ordered CuAlTe0.5S1.5 (space group C2, No. 5); r²SCAN; lattice thermal conductivity κ_a at 300 K from r2SCAN BTE calculations 6.33 W/m·K; lattice thermal cond. κ_latt ∥ b (T = 300 K, r2SCAN, Boltzmann eq.) 5.03 W/m·K; c-axis lattice thermal conductivity at 300 K from the Boltzmann transport equation with r2SCAN 5.94 W/m·K; κ-weighted median phonon MFP (r2SCAN, BTE, 300 K) 165.3 nm; isotropic average of the lattice thermal conductivity tensor at 300 K without isotopic disorder (phonon Boltzmann equation, r2SCAN meta-GGA) 5.80 W/m·K; four-phonon (4ph) share of scattering among the phonons responsible for heat transport at 300 K from the Peierls–Boltzmann equation in r2SCAN 12.7 %
MgCdSe2 (space group P-4m2); r²SCAN+rVV10; lattice thermal conductivity κ_a at 300 K from r2SCAN BTE calculations 7.21 W/m·K; lattice thermal cond. κ_latt ∥ b (T = 300 K, r2SCAN, Boltzmann eq.) 7.21 W/m·K; c-axis lattice thermal conductivity at 300 K from the Boltzmann transport equation with r2SCAN 6.02 W/m·K; κ-weighted median phonon MFP (r2SCAN, BTE, 300 K) 72.2 nm; isotropic average of the lattice thermal conductivity tensor at 300 K without isotopic disorder (phonon Boltzmann equation, r2SCAN meta-GGA) 7.03 W/m·K; four-phonon (4ph) share of scattering among the phonons responsible for heat transport at 300 K from the Peierls–Boltzmann equation in r2SCAN 21.3 %
potassium indium telluride (KInTe2) (space group I4/mcm, No. 140); r²SCAN+rVV10; lattice thermal conductivity κ_a at 300 K from r2SCAN BTE calculations 1.10 W/m·K; lattice thermal cond. κ_latt ∥ b (T = 300 K, r2SCAN, Boltzmann eq.) 1.10 W/m·K; c-axis lattice thermal conductivity at 300 K from the Boltzmann transport equation with r2SCAN 3.10 W/m·K; κ-weighted median phonon MFP (r2SCAN, BTE, 300 K) 22.5 nm; isotropic average of the lattice thermal conductivity tensor at 300 K without isotopic disorder (phonon Boltzmann equation, r2SCAN meta-GGA) 1.78 W/m·K; four-phonon (4ph) share of scattering among the phonons responsible for heat transport at 300 K from the Peierls–Boltzmann equation in r2SCAN 13.0 %
palladium chromium titanium oxide (PdCrTiO6) (space group P4_2nm, No. 102); r²SCAN (remark: without scattering by spins); lattice thermal conductivity κ_a at 300 K from r2SCAN BTE calculations 6.05 W/m·K; lattice thermal cond. κ_latt ∥ b (T = 300 K, r2SCAN, Boltzmann eq.) 6.05 W/m·K; c-axis lattice thermal conductivity at 300 K from the Boltzmann transport equation with r2SCAN 4.83 W/m·K; isotropic average of the lattice thermal conductivity tensor at 300 K without isotopic disorder (phonon Boltzmann equation, r2SCAN meta-GGA) 5.68 W/m·K; r2SCAN Boltzmann-transport lattice thermal conductivity κ_l along the best-conducting direction at 300 K 6.05 W/m·K
gallium titanium oxide (Ga4TiO8) (space group C2/m, No. 12); r²SCAN; lattice thermal conductivity κ_a at 300 K from r2SCAN BTE calculations 5.31 W/m·K; lattice thermal cond. κ_latt ∥ b (T = 300 K, r2SCAN, Boltzmann eq.) 17.17 W/m·K; c-axis lattice thermal conductivity at 300 K from the Boltzmann transport equation with r2SCAN 7.33 W/m·K; κ-weighted median phonon MFP (r2SCAN, BTE, 300 K) 33.0 nm; isotropic average of the lattice thermal conductivity tensor at 300 K without isotopic disorder (phonon Boltzmann equation, r2SCAN meta-GGA) 10.15 W/m·K; four-phonon (4ph) share of scattering among the phonons responsible for heat transport at 300 K from the Peierls–Boltzmann equation in r2SCAN 10.2 %
MgCdSn2As4 (space group I-4); r²SCAN+rVV10; lattice thermal conductivity κ_a at 300 K from r2SCAN BTE calculations 7.63 W/m·K; lattice thermal cond. κ_latt ∥ b (T = 300 K, r2SCAN, Boltzmann eq.) 7.63 W/m·K; c-axis lattice thermal conductivity at 300 K from the Boltzmann transport equation with r2SCAN 7.31 W/m·K; κ-weighted median phonon MFP (r2SCAN, BTE, 300 K) 217.5 nm; isotropic average of the lattice thermal conductivity tensor at 300 K without isotopic disorder (phonon Boltzmann equation, r2SCAN meta-GGA) 7.63 W/m·K; four-phonon (4ph) share of scattering among the phonons responsible for heat transport at 300 K from the Peierls–Boltzmann equation in r2SCAN 13.9 %
MgSbF5 (space group P21/c); r²SCAN; lattice thermal conductivity κ_a at 300 K from r2SCAN BTE calculations 2.23 W/m·K; lattice thermal cond. κ_latt ∥ b (T = 300 K, r2SCAN, Boltzmann eq.) 1.85 W/m·K; c-axis lattice thermal conductivity at 300 K from the Boltzmann transport equation with r2SCAN 1.79 W/m·K; κ-weighted median phonon MFP (r2SCAN, BTE, 300 K) 10.7 nm; isotropic average of the lattice thermal conductivity tensor at 300 K without isotopic disorder (phonon Boltzmann equation, r2SCAN meta-GGA) 1.87 W/m·K; four-phonon (4ph) share of scattering among the phonons responsible for heat transport at 300 K from the Peierls–Boltzmann equation in r2SCAN 14.6 %
Al8BiAs7 (space group F-43m); r²SCAN; lattice thermal conductivity κ_a at 300 K from r2SCAN BTE calculations 37.71 W/m·K; lattice thermal cond. κ_latt ∥ b (T = 300 K, r2SCAN, Boltzmann eq.) 37.71 W/m·K; c-axis lattice thermal conductivity at 300 K from the Boltzmann transport equation with r2SCAN 37.71 W/m·K; κ-weighted median phonon MFP (r2SCAN, BTE, 300 K) 199.3 nm; isotropic average of the lattice thermal conductivity tensor at 300 K without isotopic disorder (phonon Boltzmann equation, r2SCAN meta-GGA) 37.71 W/m·K; four-phonon (4ph) share of scattering among the phonons responsible for heat transport at 300 K from the Peierls–Boltzmann equation in r2SCAN 14.3 %
SiTe (space group Cmc21); r²SCAN+rVV10; lattice thermal conductivity κ_a at 300 K from r2SCAN BTE calculations 13.24 W/m·K; lattice thermal cond. κ_latt ∥ b (T = 300 K, r2SCAN, Boltzmann eq.) 1.58 W/m·K; c-axis lattice thermal conductivity at 300 K from the Boltzmann transport equation with r2SCAN 13.88 W/m·K; κ-weighted median phonon MFP (r2SCAN, BTE, 300 K) 27.9 nm; isotropic average of the lattice thermal conductivity tensor at 300 K without isotopic disorder (phonon Boltzmann equation, r2SCAN meta-GGA) 10.07 W/m·K; four-phonon (4ph) share of scattering among the phonons responsible for heat transport at 300 K from the Peierls–Boltzmann equation in r2SCAN 9.7 %
ordered In0.25Al0.75N (space group Cm, No. 8); r²SCAN; lattice thermal conductivity κ_a at 300 K from r2SCAN BTE calculations 70.31 W/m·K; lattice thermal cond. κ_latt ∥ b (T = 300 K, r2SCAN, Boltzmann eq.) 109.28 W/m·K; c-axis lattice thermal conductivity at 300 K from the Boltzmann transport equation with r2SCAN 77.31 W/m·K; κ-weighted median phonon MFP (r2SCAN, BTE, 300 K) 326.3 nm; isotropic average of the lattice thermal conductivity tensor at 300 K without isotopic disorder (phonon Boltzmann equation, r2SCAN meta-GGA) 85.77 W/m·K; four-phonon (4ph) share of scattering among the phonons responsible for heat transport at 300 K from the Peierls–Boltzmann equation in r2SCAN 3.0 %
In3AsP2 (space group Cc); r²SCAN+rVV10; lattice thermal conductivity κ_a at 300 K from r2SCAN BTE calculations 32.84 W/m·K; lattice thermal cond. κ_latt ∥ b (T = 300 K, r2SCAN, Boltzmann eq.) 29.74 W/m·K; c-axis lattice thermal conductivity at 300 K from the Boltzmann transport equation with r2SCAN 32.60 W/m·K; κ-weighted median phonon MFP (r2SCAN, BTE, 300 K) 733.0 nm; isotropic average of the lattice thermal conductivity tensor at 300 K without isotopic disorder (phonon Boltzmann equation, r2SCAN meta-GGA) 31.52 W/m·K; four-phonon (4ph) share of scattering among the phonons responsible for heat transport at 300 K from the Peierls–Boltzmann equation in r2SCAN 27.0 %
sodium lutetium chloride (NaLuCl4) (space group Pbcn, No. 60); r²SCAN; lattice thermal conductivity κ_a at 300 K from r2SCAN BTE calculations 0.54 W/m·K; lattice thermal cond. κ_latt ∥ b (T = 300 K, r2SCAN, Boltzmann eq.) 0.50 W/m·K; c-axis lattice thermal conductivity at 300 K from the Boltzmann transport equation with r2SCAN 0.83 W/m·K; κ-weighted median phonon MFP (r2SCAN, BTE, 300 K) 12.8 nm; isotropic average of the lattice thermal conductivity tensor at 300 K without isotopic disorder (phonon Boltzmann equation, r2SCAN meta-GGA) 0.63 W/m·K; four-phonon (4ph) share of scattering among the phonons responsible for heat transport at 300 K from the Peierls–Boltzmann equation in r2SCAN 15.4 %
ordered Cd0.5Zn0.5Te (space group I-42d, No. 122); r²SCAN; lattice thermal conductivity κ_a at 300 K from r2SCAN BTE calculations 5.66 W/m·K; lattice thermal cond. κ_latt ∥ b (T = 300 K, r2SCAN, Boltzmann eq.) 5.66 W/m·K; c-axis lattice thermal conductivity at 300 K from the Boltzmann transport equation with r2SCAN 5.20 W/m·K; κ-weighted median phonon MFP (r2SCAN, BTE, 300 K) 150.5 nm; isotropic average of the lattice thermal conductivity tensor at 300 K without isotopic disorder (phonon Boltzmann equation, r2SCAN meta-GGA) 5.59 W/m·K; four-phonon (4ph) share of scattering among the phonons responsible for heat transport at 300 K from the Peierls–Boltzmann equation in r2SCAN 18.0 %; vs experiment: Cd0.5Zn0.5Te (alloy, F-43m): thermal conductivity = 2.473 W/(m K) (295 K, photopyroelectric diffusivity and effusivity)
calcium cadmium oxide (Ca3CdO4) (space group Cmmm, No. 65); r²SCAN+rVV10; lattice thermal conductivity κ_a at 300 K from r2SCAN BTE calculations 11.00 W/m·K; lattice thermal cond. κ_latt ∥ b (T = 300 K, r2SCAN, Boltzmann eq.) 9.78 W/m·K; c-axis lattice thermal conductivity at 300 K from the Boltzmann transport equation with r2SCAN 12.58 W/m·K; κ-weighted median phonon MFP (r2SCAN, BTE, 300 K) 46.1 nm; isotropic average of the lattice thermal conductivity tensor at 300 K without isotopic disorder (phonon Boltzmann equation, r2SCAN meta-GGA) 11.32 W/m·K; four-phonon (4ph) share of scattering among the phonons responsible for heat transport at 300 K from the Peierls–Boltzmann equation in r2SCAN 12.5 %
ilmenite cadmium titanate (space group R-3, No. 148); r²SCAN; lattice thermal conductivity κ_a at 300 K from r2SCAN BTE calculations 6.47 W/m·K; lattice thermal cond. κ_latt ∥ b (T = 300 K, r2SCAN, Boltzmann eq.) 6.47 W/m·K; c-axis lattice thermal conductivity at 300 K from the Boltzmann transport equation with r2SCAN 5.59 W/m·K; κ-weighted median phonon MFP (r2SCAN, BTE, 300 K) 57.6 nm; isotropic average of the lattice thermal conductivity tensor at 300 K without isotopic disorder (phonon Boltzmann equation, r2SCAN meta-GGA) 6.23 W/m·K; four-phonon (4ph) share of scattering among the phonons responsible for heat transport at 300 K from the Peierls–Boltzmann equation in r2SCAN 7.7 %
ordered Mg0.5Zn0.5O (space group Pmc2_1, No. 26); r²SCAN; lattice thermal conductivity κ_a at 300 K from r2SCAN BTE calculations 38.48 W/m·K; lattice thermal cond. κ_latt ∥ b (T = 300 K, r2SCAN, Boltzmann eq.) 28.41 W/m·K; c-axis lattice thermal conductivity at 300 K from the Boltzmann transport equation with r2SCAN 32.38 W/m·K; κ-weighted median phonon MFP (r2SCAN, BTE, 300 K) 112.5 nm; isotropic average of the lattice thermal conductivity tensor at 300 K without isotopic disorder (phonon Boltzmann equation, r2SCAN meta-GGA) 35.48 W/m·K; four-phonon (4ph) share of scattering among the phonons responsible for heat transport at 300 K from the Peierls–Boltzmann equation in r2SCAN 6.0 %